Simulation summary

Experiment gives SnO2 (P42/mnm) a volume of 11.91 Å³/atom (diffraction). When stannic oxide (P4$_{2}$/nmc, #137) is calculated with HSE06+D3, the volume is 11.1 Å³/atom.